Computed values

Br<sub>3</sub>Cl<sub>3</sub>Cr<sub>2</sub> (space group R3)
functional: r2SCAN+U+rVV10
largest atomic moment: 2.80 μB
magnetisation: 0.36 T
lead of parallel spins over the best other order: 1 meV per magnetic atom

NTa<sub>2</sub>Zn (space group P-3m1)
functional: r2SCAN
bulk modulus: 207 GPa

KHf2TiN4 (space group R3m)
functional: r2SCAN
magnetic moment: 0.0 μB/atom

C<sub>16</sub>Cs<sub>5</sub> (space group R-3m)
functional: r2SCAN+rVV10
magnetic moment: 0.0 μB/atom

ScHfMo3C5 (space group P63mc), (10-10) surface
functional: r2SCAN
work function: 3.6 eV

FeB-type CuY
functional: r2SCAN
bulk modulus: 72 GPa
experimental value: CuY (Pm-3m): bulk modulus 70.5 GPa (single crystal, from single-crystal elastic constants)

Ge<sub>2</sub>Sc<sub>2</sub>Te<sub>5</sub> (space group P-3m1)
functional: r2SCAN
theoretical band gap: 0.9 eV

Al<sub>7</sub>In<sub>5</sub>N<sub>7</sub> (space group P3m1)
functional: r2SCAN
energy above competing phases: 50 meV/atom
states at Fermi level: 0.12 per eV per atom

KSr2YPtZn3 (space group P-6m2, #187)
functional: r2SCAN+rVV10
shear modulus: 8 GPa
Young's modulus: 21 GPa

As<sub>2</sub>Ca<sub>4</sub>Cs<sub>2</sub>Si (space group I4/mmm)
functional: r2SCAN
bulk modulus: 26 GPa

F<sub>2</sub>HfO<sub>4</sub>SiZn (space group Pna2<sub>1</sub>)
functional: r2SCAN
bulk modulus: 104 GPa

O<sub>6</sub>Sr<sub>3</sub>Te (space group R-3)
functional: r2SCAN
formation energy: -2.5 eV/atom

Au<sub>2</sub>Dy<sub>2</sub>Sn (space group P4<sub>2</sub>/mnm)
functional: r2SCAN
formation energy: -0.9 eV/atom

N<sub>2</sub>O<sub>2</sub>Si<sub>5</sub>(101) surface (space group P2<sub>1</sub>)
functional: r2SCAN
surface energy: 1.4 J/m2

AsGd<sub>16</sub>O<sub>40</sub>Si<sub>7</sub> (space group P1)
functional: r2SCAN
remark: the magnetic order is undecided
largest atomic moment: 6.88 μB

CsLuO<sub>2</sub> (space group R-3m)
functional: r2SCAN+rVV10
shear modulus: 55 GPa
Young's modulus: 138 GPa

CaF<sub>3</sub>O<sub>3</sub>Rb<sub>2</sub>Sb (space group R3m)
functional: r2SCAN
formation energy: -2.6 eV/atom

Na<sub>2</sub>O<sub>4</sub>Sr<sub>3</sub> (space group R-3m)
functional: r2SCAN+rVV10
formation energy: -2.5 eV/atom

BIn<sub>8</sub>La<sub>16</sub>Rh<sub>15</sub> (space group Imm2)
functional: PBEsol
density: 8.66 g/cm³
energy above competing phases: 56 meV/atom
states at Fermi level: 0.62 per eV per atom

Ge<sub>2</sub>ScSe<sub>6</sub>V (space group F222)
functional: r2SCAN+rVV10
largest atomic moment: 1.68 μB
magnetisation: 0.00 T
size of the spin polarisation at Fermi level: 0.00 %
lead of parallel spins over the best other order: -27.5 meV per magnetic atom

Al<sub>4</sub>C<sub>4</sub>Si (space group Pnma)
functional: derived from HSE06, and from the study of doping limits (r2SCAN, against HSE06's band edges)
span between the two doping limits: 0.40 eV

IPtSb (space group Pmmn)
functional: r2SCAN+D3
magnetic moment: 0.0 μB/atom

MgHg3Te4 (space group P-43m)
functional: HSE06 with spin-orbit coupling
excess of the least direct gap over the band gap by HSE06 with spin-orbit coupling: 0.00 eV
narrowing of HSE06's band gap by spin-orbit coupling: 0.29 eV

Al<sub>9</sub>BaIr<sub>2</sub> (space group P6/mmm)
functional: r2SCAN
volume: 19 Å³/atom